DFT results

According to HSE06, xenotime-type LuAsO4 has a calculated least direct gap of 5.98 eV.

At the HSE06 level, Li2Cd3SiAs4 (I-42m, No. 121) shows a calculated least direct gap of 1.09 eV.

According to HSE06, ZrTiO4 (P2_12_12, No. 18) has a calculated least direct gap of 4.35 eV. Measurements on ZrTiO4 (alloy, Pbcn) find a band gap of 3.65 eV (diffuse reflectance at room temperature).

According to r2SCAN+rVV10, Cs3SbSe4 (P2_1/m, No. 11) has a calculated least direct gap of 1.69 eV.

According to HSE06, monoclinic Li2ZrF6 (P2_1/c, No. 14) has a calculated least direct gap of 8.66 eV.

At the HSE06 level, Mg2ZnWN4 (I-42m) shows a calculated least direct gap of 3.72 eV and a calculated band gap with spin-orbit coupling of 3.21 eV.

At the HSE06 level, Tl2TiS3 (Cmcm, No. 63) shows a calculated least direct gap of 1.84 eV.

At the HSE06 level, Li2UO4 (C2/m, No. 12) shows a calculated least direct gap of 3.87 eV.

According to HSE06, PrBiO3 (Pnma, No. 62) (remark: 4f levels left out) has a calculated least direct gap of 3.78 eV.

According to HSE06, Tb3CuGeO7 (P63) (remark: 4f levels left out) has a calculated least direct gap of 3.55 eV.

At the r2SCAN+rVV10 level, K2HF (P4/mmm, No. 123) shows a calculated least direct gap of 4.47 eV.

At the r²SCAN level, MgIn2Cl4 (Fd-3m, No. 227) shows a calculated least direct gap of 2.69 eV.

According to r²SCAN, ThZnC (Cmcm, No. 63) has a calculated least direct gap of 0.61 eV.

According to HSE06+D3, CuSi2P3 (Cc, No. 9) has a calculated least direct gap of 0.92 eV, a density of 3.40 g/cm³ and an energy above competing phases of -37 meV/atom.

At the HSE06 level, SbI3 (R-3c, No. 167) shows a calculated least direct gap of 1.19 eV. Experiment gives SbI3 (R-3) a band gap of 2.2 eV.

At the HSE06 level, Bi2O2S (Pnnm) shows a calculated least direct gap of 1.99 eV.

At the HSE06+D3 level, Hg3AsSe4I (P6_3mc, No. 186) shows a calculated least direct gap of 2.14 eV, a calculated band gap with spin-orbit coupling of 1.93 eV, a density of 7.53 g/cm³ and an energy above competing phases of -13 meV/atom. As measured, Hg3AsSe4I (P63mc) has a band gap of 2.13 eV (optical absorption).

At the HSE06 level, Cs6Tl4Ca5Cl20 (Imm2) shows a calculated least direct gap of 4.23 eV.

According to HSE06, Mg2PbP2 (P-3m1, No. 164) has a calculated least direct gap of 1.21 eV.

According to r²SCAN, Cs2TeSeS (Cm, No. 8) has a calculated least direct gap of 1.36 eV.

According to HSE06, Li3H2F (Immm, No. 71) has a calculated least direct gap of 6.24 eV.

According to HSE06, Li2GaBO4 (I-4, No. 82) has a calculated least direct gap of 6.77 eV, a density of 3.70 g/cm³ and an energy above competing phases of 32 meV/atom.

At the HSE06 level, MgGa2Te2Se2 (P1) shows a calculated least direct gap of 2.49 eV.

At the HSE06 level, CuBr-IV (P4/nmm) shows a calculated least direct gap of 2.49 eV. As measured, CuBr (γ, cubic, F-43m) has a band gap of 3.08 eV (direct, at low temperature).

At the HSE06 level, CsSn(CO3)F (Cm, No. 8) shows a calculated least direct gap of 5.05 eV.

At the r²SCAN level, SrCaH2Br2 (P4mm, No. 99) shows a calculated least direct gap of 4.33 eV.

According to HSE06, BeAl2SiN4 (I-4, No. 82) has a calculated least direct gap of 4.68 eV, a density of 3.28 g/cm³ and an energy above competing phases of 41 meV/atom.

According to r²SCAN, LiInTeCl2 (Pmn2_1, No. 31) has a calculated least direct gap of 2.49 eV.

At the HSE06 level, InAlTe3 (Cc, No. 9) shows a calculated least direct gap of 1.81 eV and a calculated band gap with spin-orbit coupling of 1.43 eV.

According to HSE06, Li2GeBr4 (Fmm2, No. 42) has a calculated least direct gap of 2.29 eV.

At the HSE06 level, BaCd2As2 (P-3m1, No. 164) shows a calculated least direct gap of 0.73 eV. Experimentally, BaCd2As2 (CaAl2Si2-type trigonal, P-3m1) has a band gap of 0.4 eV (ceramic, four-probe electrical resistivity versus temperature).

According to HSE06, AuI (I4_1/amd, No. 141) has a calculated least direct gap of 3.11 eV.